Calculated properties

| crystal | space group | theory | result | experimental value |
|---|---|---|---|---|
| AgVF7 | C2 | r2SCAN+U | E_form -2.30 eV per atom | - |
| BaYb2NiO5 | Immm | HSE06 | maximum on-site magnetic moment 1.62 Bohr magnetons; saturation magnetization 0.00 T; energy of the lowest non-ferromagnetic order relative to the ferromagnetic state -150 meV per magnetic atom | - |
| Pt3Sn7Bi2 | P3m1 | r2SCAN | modulus of elasticity in shear 19 GPa; modulus of elasticity 53 GPa | - |
| LiSc4Si3 | P-31m | PBE | E_form -0.63 eV per atom | - |
| KCrO2 | Fd-3m | r2SCAN | cell volume per atom 11.9 Å³ per atom | KCrO2 (R-3m): volume 11.97 Å³/atom (diffraction) |
| AcCdInO4 | C2/c | r2SCAN | E_form -2.30 eV per atom | - |
| Rb3As7 | Cc | HSE06 | calculated band gap 2.28 eV | - |
| ScRhGa | Pnma | r2SCAN | E_form -0.93 eV per atom | - |
| Y2Mn5Co12 | R-3m | r2SCAN | cell volume per atom 13.5 Å³ per atom | - |
| Tm3NiGe4 | Cc | PBE | E_form -0.67 eV per atom | - |
| KFe2F6 | P-31m | r2SCAN+rVV10 | maximum on-site magnetic moment 3.78 Bohr magnetons; saturation magnetization 0.76 T; abs(P(E_F)) 100 %; energy of the lowest non-ferromagnetic order relative to the ferromagnetic state 0.0 meV per magnetic atom | - |
| BeHfN2 | P3m1 | r2SCAN+rVV10 | total magnetic moment per atom 0.00 μB/atom | - |
| Eu2GaSi3 | P-3m1 | r2SCAN | density 5.97 g/cm3; decomposition energy (negative if stable) 9 meV per atom; atomization energy per atom 4.13 eV per atom; DOS at E_F 0.36 per eV per atom | - |
| Li3Bi | R-3m | r2SCAN | E_form -0.56 eV per atom | Li3Bi (Fm-3m): formation enthalpy -230 kJ/mol (298 K, thermochemical tables) |
| TiIrAl | Pnma | PBE | E_form -0.81 eV per atom | - |
| Pu2Pt3Au | R-3m | PBE | E_form -0.72 eV per atom | - |
| Tl2HgI4 | P21 | r2SCAN+rVV10 | E_form -0.56 eV per atom | - |
| BaMnS3 | P63/mmc | PBE | cell volume per atom 22.2 Å³ per atom | - |
| Ti2TcSi6 | C222 | r2SCAN | total magnetic moment per atom 0.00 μB/atom | - |
| Ca2Eu3Br4F6 | I4mm | r2SCAN+rVV10 | calculated band gap 1.07 eV | - |
| InGaAl2P4 | I-42m | HSE06 | calculated band gap 2.32 eV | - |
| CsGaO2 | I-42d | PBEsol | total magnetic moment per atom 0.00 μB/atom | - |
| Cs2WCl6 | I4/mmm | r2SCAN+rVV10 | E_form -1.78 eV per atom | Cs2WCl6 (Fm-3m): formation enthalpy -1446 kJ/mol (298 K, combustion calorimetry) |
| CaMgAu2 | P21/m | r2SCAN | density 8.75 g/cm3; decomposition energy (negative if stable) 34 meV per atom; atomization energy per atom 3.36 eV per atom; DOS at E_F 0.41 per eV per atom | - |
| Sr4SiI4 | P21/m | HSE06 | calculated band gap 0.98 eV | - |
| Sr8NiSn | P-6m2 | r2SCAN | maximum on-site magnetic moment 0.09 Bohr magnetons; saturation magnetization 0.00 T; abs(P(E_F)) 1 %; energy of the lowest non-ferromagnetic order relative to the ferromagnetic state -307 meV per magnetic atom | - |
| Fe3VO6 | Pna21 | HSE06 | maximum on-site magnetic moment 3.91 Bohr magnetons; saturation magnetization 0.33 T | - |
| MgVO2(OH)2 | P21212 | HSE06 | calculated band gap 2.28 eV | - |
| CaLu2HfO6 | P-1 | HSE06 | calculated band gap 6.47 eV | - |
| Cs2PdSb2 | P4/mmm | HSE06 | calculated minimum direct energy gap 0.46 eV | - |
| KZnSb | P63/mmc | r2SCAN+rVV10 | calculated band gap 1.08 eV | - |
| BaLa2S4 | I-42d | HSE06 | calculated minimum direct energy gap 3.07 eV | - |